crystal	symmetry	experiment	theory	volume [Å³/atom]
LiBaYO3	Cmcm	-	r²SCAN+rVV10	14.5
FeCo2LiO6	P1	-	r²SCAN+U	9.1
Te2O5	P21	volume 13.85 Å³/atom (diffraction)	DFT-r2SCAN	14.2
KSi	P-43n	volume 31.40 Å³/atom (293 K, diffraction)	DFT-r2SCAN	31.4
PtSrGe	Pnma	-	DFT-r2SCAN	21.6
ZrRb2Br6	Fm-3m	-	r²SCAN+rVV10	33.1
CsOH	P3m1	-	DFT-r2SCAN	22.1
AuCaSb	P6_3mc	AuCaSb (P63/mmc): volume 23.85 Å³/atom (diffraction)	DFT-r2SCAN	25.1
AlYCaO4	I4mm	-	r²SCAN+rVV10	11.1
Tl4TbNa3	R32	-	DFT-r2SCAN	26.2
GeSbAsO6	P312	-	r²SCAN+rVV10	11.4
LaBe2N2	P4/mbm	-	DFT-r2SCAN	11.8